Calculated properties

[r2SCANh] monoclinic Tb₃ONSe₂ (space group C2/m): average volume per atom = 20.9 Å3/atom
[r2SCAN] monoclinic Ni₃CaP₆ (space group P2/m): average volume per atom = 15.6 Å3/atom
[PBE] tetragonal WLa₂O₆ (space group I4̄2m): average volume per atom = 16.9 Å3/atom [experimental value: WLa2O6 (Pmn21): volume 15.04 Å³/atom (298 K, diffraction)]
[r2SCAN] cubic Hg₃Ca (space group Pm3̄m), NM calculation: average volume per atom = 25.0 Å3/atom
[r2SCAN] cubic Mn₃Ti₃H (space group Fd3̄m): average volume per atom = 13.0 Å3/atom
[r2SCAN+U] cubic Re₃FeO₁₂ (space group I4₁32): average volume per atom = 33.0 Å3/atom
[r2SCAN] cubic Rh₃Y₂La₅ (space group I2₁3): average volume per atom = 28.4 Å3/atom
[PBE] tetragonal BeZrSi₂ (space group P4/nmm): average volume per atom = 14.7 Å3/atom